Crystal & Space group & System & expt. & Functional & Remark & Result \\
\hline
EuTi2Ir2 & I4/mmm & on the lattice of CaTi2Ir2 & - & PBEsol & - & lowest zone-center optical phonon frequency (negative if imaginary) 89.56 cm⁻¹ \\
trigonal RbMoTeO$_{6}$ & P312 & - & - & LDA+SOC & - & DOS within ~0.2 eV of E$_{F}$ 0.207 states/eV per atom \\
Sr2AgAs & Fm-3m & - & - & r2SCAN & - & calculated band gap 0.24 eV \\
W4ZnGeC2 & P-6m2 & - & - & PBEsol & - & lowest zone-center optical phonon frequency (negative if imaginary) 58.69 cm⁻¹; phonon-limited basal-plane resistivity at room temperature 23.27 uOhm cm; phonon-limited resistivity along the c axis at room temperature 189.1 uOhm cm; electron-phonon coupling parameter 0.703; mean free path of electrons at room temperature 3.708 nm \\
Ca2MgRh2 & Immm & - & - & PBEsol & - & mean atomic volume 20.8 Å3/atom \\
trigonal Cs$_{2}$LiIrCl$_{6}$ & P$\bar{3}$m1 & - & - & PBEsol & - & lowest zone-center optical phonon frequency (negative if imaginary) 40.66 cm⁻¹; mean high-frequency relative permittivity 3.250; directionally averaged long-wavelength refractive index 1.803; double refraction (n$_{e}$ − n$_{o}$) 0.007 \\
tetragonal MgCdHg$_{2}$Te$_{4}$ & P$\bar{4}$2m & - & - & HISS & - & electron effective mass m* 0.10 m₀ \\
NaLi3B2F10 & C2/m & - & - & PET-OMat-S (machine-learned potential) & - & lowest zone-center optical phonon frequency (negative if imaginary) -105.8 cm⁻¹ \\
orthorhombic Li$_{2}$CdSiS$_{2}$Te$_{2}$ & Fmm2 & - & - & SevenNet-0+D3(BJ) (machine-learned potential) & - & Θ$_{D}$ (elastic) 150.9 K \\
tetragonal GeS$_{2}$ & P4$_{2}$/nmc & - & GeS2 (I-42d): volume 22.88 Å³/atom (diffraction) & rev-vdW-DF2 & - & mean atomic volume 22.3 Å3/atom \\
tetragonal Mg$_{2}$AuAlTe$_{4}$ & I$\bar{4}$2m & - & - & PBEsol & - & mean atomic volume 31.3 Å3/atom \\
rhombohedral LaCo$_{2}$Ga & R$\bar{3}$m & - & - & AM05 & - & magnetization M 0.16 μB/atom \\
Be6S5O & P31m & - & - & r2SCAN & - & static dielectric constant 7.7 \\
monoclinic W$_{3}$Al$_{2}$Si$_{4}$ & C2 & - & - & PBEsol & - & Θ$_{D}$ (elastic) 544.0 K \\
hexagonal HfAl$_{2}$ & P6/mmm & - & - & PBEsol+SOC & - & calculated band gap 0.00 eV \\
hexagonal W$_{5}$VN$_{6}$ & P$\bar{6}$m2 & - & - & HSE06 & - & DOS within ~0.4 eV of E$_{F}$ 0.399 states/eV per atom \\
BaNiO3 & P63mc & +0.8% uniaxial strain along [1-100] & - & HISS+SOC & - & calculated min. direct gap 3.701 eV \\
RhPb2 & Fm-3m & - & RhPb2 (C16, I4/mcm): band gap 0 eV (a metal, no gap) & HSE06 & - & calculated band gap 0.00 eV \\
orthorhombic Ti$_{3}$Fe$_{3}$Ir$_{3}$InGa$_{2}$ & Imm2 & - & - & r2SCAN & - & average distance d$_{avg}$ from In to the 8 nearest atoms 2.664 Å \\
Mn2Ge & P63/mmc & +4.5% shear strain between [0001] and [11-20] & - & r2SCAN & without LO-TO splitting & top zone-centre optical mode 278 cm⁻¹ \\
hexagonal TiTaAlC & P6$_{3}$mc & - & - & PBEsol & - & mean atomic volume 13.8 Å3/atom \\
MgGeP2O8 & C2/m & -1% uniaxial strain along [001] & - & r2SCAN+D3(BJ) & without LO-TO splitting & top zone-centre optical mode 1259 cm⁻¹ \\
tetragonal NbVSi & P4/nmm & - & - & r2SCAN & - & phonon-limited basal-plane resistivity at room temperature 21.75 uOhm cm; phonon-limited resistivity along the c axis at room temperature 21.70 uOhm cm; electron-phonon coupling parameter 0.347; mean free path of electrons at room temperature 6.372 nm \\
Co3IrSb4TeSe3 & R3 & - & - & vdW-DF & doubtful: it includes the strain energy of another functional's geometry & ΔE$_{mix}$ vs. R3 Ir$_{4}$Sb$_{4}$TeSe$_{3}$ and R3 Co$_{4}$Sb$_{4}$TeSe$_{3}$ -0.873 meV per atom \\
orthorhombic Sc$_{2}$Se$_{3}$ & Immm & - & - & PET-OMAD-S (machine-learned potential) & - & mean atomic volume 23.5 Å3/atom \\
rhombohedral RbCO$_{3}$ & R$\bar{3}$c & - & - & r2SCAN & without LO-TO splitting & top zone-centre optical mode 1441 cm⁻¹ \\
tetragonal La$_{2}$AsSb & P4/mmm & - & - & PET-OMat-S (machine-learned potential) & - & bulk modulus 55 GPa \\
tetragonal LuZnAsO & P4/nmm & - & - & PBEsol & doubtful & mean high-frequency relative permittivity 10.82; lattice thermal conductivity (κ$_{xx}$ + κ$_{yy}$ + κ$_{zz}$)/3 at room temperature 4.483 W/m-K; basal-plane (⊥ c) lattice thermal conductivity at room temperature 5.622 W/m-K; isotopically pure lattice thermal conductivity κ$_{pure}$ at room temperature, averaged over x, y and z 4.500 W/m-K; directionally averaged long-wavelength refractive index 3.289 \\
hexagonal Ca$_{2}$NI & P6$_{3}$/mmc & under biaxial strain of +1% in the (10$\bar{1}$0) plane & - & LDA & - & strain energy 1.653 meV per atom; avg. in-plane stress (+ = tension) 1.213 GPa \\
Mg2Zn5S7 & R3m & on the lattice of Mg2Cd5S7 & - & r2SCAN & without LO-TO splitting & top zone-centre optical mode 339 cm⁻¹ \\
tetragonal ZnSb$_{2}$ & I4$_{1}$22 & - & - & HSE06 & - & lowest zone-center optical phonon frequency (negative if imaginary) 48.14 cm⁻¹ \\
trigonal Ce$_{2}$N$_{2}$Se & P$\bar{3}$m1 & - & - & HSE06 & - & calculated min. direct gap 1.961 eV \\